Simulation summary

With r²SCAN, we obtain for scheelite zirconium germanate (biaxial ε$_{∥}$ = -1.5%, (001) plane) a unit-cell parameter a of 4.806 Å, a c-axis lattice parameter of 10.74 Å, a theoretical density of 6.104 g/cm^3, an average nearest-neighbor distance of 1.823 Å, a shortest Zr–neighbor distance in the first coordination shell of 2.118 Å and a longest Zr–X distance (X = first-shell neighbor) of 2.284 Å. Experiment gives unstrained ZrGeO4 (I41/a) a = 4.866, c = 10.55 Å. Calculations on SrTiO$_{3}$ (strontium titanate) (I4/m) (biaxial ε$_{∥}$ = -1%, (001) plane) with GGA-PBEsol yield a unit-cell parameter a of 12.09 Å, a c-axis lattice parameter of 3.740 Å, a theoretical density of 4.460 g/cm^3, an average nearest-neighbor distance of 1.933 Å, a shortest Ti–neighbor distance in the first coordination shell of 1.791 Å and a longest Ti–X distance (X = first-shell neighbor) of 1.940 Å. In experiments on unstrained SrTiO3 (isometric, Pm-3m), the density is 5.13 g/cm³ (single crystal). Calculations on MnFeCo$_{4}$Ga$_{2}$ (R3m) with GGA-PBEsol yield a unit-cell parameter a of 3.983 Å, a c-axis lattice parameter of 39.18 Å, a theoretical density of 8.996 g/cm^3, an average nearest-neighbor distance of 2.423 Å, a shortest Ga–neighbor distance in the first coordination shell of 2.406 Å and a longest Ga–X distance (X = first-shell neighbor) of 2.884 Å. With HSE, we obtain for chalcopyrite magnesium germanium arsenide a unit-cell parameter a of 5.955 Å, a c-axis lattice parameter of 11.11 Å, a theoretical density of 4.162 g/cm^3, an average nearest-neighbor distance of 2.480 Å, a shortest As–neighbor distance in the first coordination shell of 2.435 Å and a longest As–X distance (X = first-shell neighbor) of 2.614 Å. With HSE06+D3, we obtain for C2H6Zn (P21/c) (at 3 GPa) a unit-cell parameter a of 6.547 Å, a unit cell dimension b of 6.930 Å, a c-axis lattice parameter of 7.193 Å, a theoretical density of 2.201 g/cm^3, an average nearest-neighbor distance of 1.183 Å and a shortest H–neighbor distance in the first coordination shell of 1.087 Å. With HSE, we obtain for CuFeBr$_{2}$I$_{2}$ (P1) (biaxial ε$_{∥}$ = -1%, (001) plane) a unit-cell parameter a of 6.245 Å, a unit cell dimension b of 6.282 Å, a c-axis lattice parameter of 6.957 Å, a theoretical density of 4.050 g/cm^3, an average nearest-neighbor distance of 2.450 Å and a shortest Cu–neighbor distance in the first coordination shell of 2.493 Å. With HSE, we obtain for HgSb$_{2}$SeSCl$_{2}$ (Cm) (biaxial ε$_{∥}$ = -1%, (100) plane) a unit-cell parameter a of 15.40 Å, a unit cell dimension b of 3.883 Å, a c-axis lattice parameter of 7.621 Å, a theoretical density of 4.812 g/cm^3, an average nearest-neighbor distance of 2.739 Å and a shortest Hg–neighbor distance in the first coordination shell of 3.506 Å. Calculations on AgIn$_{5}$ (Cmmm) (biaxial ε$_{∥}$ = -1.6%, (100) plane) with r²SCAN yield a unit-cell parameter a of 4.646 Å, a unit cell dimension b of 13.84 Å, a c-axis lattice parameter of 4.488 Å, a theoretical density of 7.849 g/cm^3, an average nearest-neighbor distance of 3.156 Å and a shortest Ag–neighbor distance in the first coordination shell of 3.149 Å. With HSE, we obtain for rhombohedral perovskite lanthanum aluminate a unit-cell parameter a of 5.359 Å, a c-axis lattice parameter of 13.07 Å, a theoretical density of 6.556 g/cm^3, an average nearest-neighbor distance of 2.019 Å, a shortest O–neighbor distance in the first coordination shell of 1.901 Å and a longest O–X distance (X = first-shell neighbor) of 1.901 Å. In experiments on it, a = 3.792 Å (pseudocubic perovskite, single crystal, pseudocubic cell) and the density is 6.51 g/cm³ (pseudocubic perovskite, single crystal, 298 K). With GGA-PBEsol, we obtain for CoNi$_{4}$Al$_{5}$ (P3m1) a unit-cell parameter a of 2.712 Å, a c-axis lattice parameter of 19.61 Å, a theoretical density of 5.699 g/cm^3, an average nearest-neighbor distance of 2.419 Å, a shortest Al–neighbor distance in the first coordination shell of 2.401 Å and a longest Al–X distance (X = first-shell neighbor) of 2.816 Å. Calculations on palmierite-type strontium orthovanadate with HSE yield a unit-cell parameter a of 5.643 Å, a c-axis lattice parameter of 20.06 Å, a theoretical density of 4.438 g/cm^3, an average nearest-neighbor distance of 1.878 Å, a shortest O–neighbor distance in the first coordination shell of 1.680 Å and a longest O–X distance (X = first-shell neighbor) of 1.707 Å. Measurements on Sr3V2O8 (R-3m) find a = 5.62, c = 20.113 Å (powder, 295 K, X-ray diffraction). With r²SCAN, we obtain for RuNi5Cu2 (P-6m2) a unit-cell parameter a of 2.526 Å, a c-axis lattice parameter of 16.50 Å, a theoretical density of 9.500 g/cm^3, an average nearest-neighbor distance of 2.477 Å, a shortest Ni–neighbor distance in the first coordination shell of 2.442 Å and a longest Ni–X distance (X = first-shell neighbor) of 2.527 Å. With r²SCAN+rVV10, we obtain for Hf$_{4}$TiSe$_{5}$Te$_{5}$ (P3m1) (uniaxial strain ε = +0.75% along [1$\bar{1}$00]) a unit-cell parameter a of 3.837 Å, a c-axis lattice parameter of 32.51 Å, a theoretical density of 7.222 g/cm^3, an average nearest-neighbor distance of 2.730 Å, a shortest Se–neighbor distance in the first coordination shell of 2.570 Å and a longest Se–X distance (X = first-shell neighbor) of 2.690 Å. Calculations on HP-bismuth oxide with r²SCAN yield a unit-cell parameter a of 7.794 Å, a c-axis lattice parameter of 6.079 Å, a theoretical density of 9.679 g/cm^3 and an average nearest-neighbor distance of 2.130 Å. In experiments on Bi2O3 (P21/c), the density is 9.33 g/cm³ (296.45 K). Calculations on Bi$_{2}$YInO$_{6}$ (Pc) (biaxial ε$_{∥}$ = +1.2%, (001) plane) with r²SCAN yield a unit-cell parameter a of 5.770 Å, a unit cell dimension b of 6.162 Å, a c-axis lattice parameter of 10.10 Å, a theoretical density of 7.986 g/cm^3, an average nearest-neighbor distance of 2.198 Å and a shortest In–neighbor distance in the first coordination shell of 2.147 Å. With HSE, we obtain for beta-beryllium nitride (biaxial ε$_{∥}$ = -1.5%, (0001) plane) a unit-cell parameter a of 2.787 Å, a c-axis lattice parameter of 9.751 Å, a theoretical density of 2.787 g/cm^3, an average nearest-neighbor distance of 1.670 Å, a shortest N–neighbor distance in the first coordination shell of 1.609 Å and a longest N–X distance (X = first-shell neighbor) of 1.781 Å. Measurements on unstrained Be3N2 (β, P63/mmc) find a = 2.841, c = 9.693 Å. Measurements on unstrained Be3N2 (β, hexagonal, P63/mmc) find a density of 2.71 g/cm³ (theoretical (X-ray) density).